How well do first-principles methods describe S8O (Pca21)?

Density
- calculated, rev-vdW-DF2: 2.16 g/cm³
- calculated, r2SCAN+rVV10: 2.17 g/cm³
- calculated, r2SCAN+D4: 2.12 g/cm³
- calculated, DFT (r2SCAN): 1.96 g/cm³
- calculated, r2SCAN+D3(BJ): 2.173 g/cm³
- experiment: 2.13 g/cm³

Volume
- calculated, r2SCAN+rVV10: 23.19 Å³/atom
- calculated, DFT (r2SCAN): 25.61 Å³/atom
- calculated, MACE-MPA-0+D3(BJ) (machine-learned potential): 24.66 Å³/atom
- calculated, r2SCAN+D3(BJ): 23.14 Å³/atom
- calculated, rev-vdW-DF2: 22.96 Å³/atom
- calculated, r2SCAN+D4: 23.67 Å³/atom
- experiment: 23.66 Å³/atom (diffraction)